monoclinic Al1 Br1 Eu2 S3 (P2_1, no. 4)
functional: r2SCAN+rVV10
density: 4.80 g/cm³
energy above competing phases: 105 meV/atom
cohesive energy: 4.69 eV/atom

collinsite (Ca2Mg(PO4)2·2H2O)
functional: r2SCAN+rVV10
volume: 9.6 Å³/atom
measured: volume 9.77 Å³/atom (diffraction)

triclinic Co2 F7 (P1, no. 1)
functional: r²SCAN
largest atomic moment: 2.84 μB
magnetisation: 0.53 T
lead of parallel spins over the best other order: 0.0 meV per magnetic atom

monoclinic Mo2 Pb1 S6 Sn1 (Pc, no. 7)
functional: HSE06
calculated band gap: 0.59 eV

orthorhombic Ag1 Al3 Te5 (C222_1, no. 20)
functional: r²SCAN
volume: 31.5 Å³/atom

LuNi (Cmcm)
functional: r²SCAN
calculated band gap: 0.00 eV

trigonal O6 Sb1 Ti1 Tm1 (P312, no. 149)
functional: HSE06
remark: 4f levels left out
calculated least direct gap: 4.77 eV

orthorhombic B1 Na1 O4 Pb1 (Pnma, no. 62)
functional: r²SCAN
magnetic moment: 0.00 μB/atom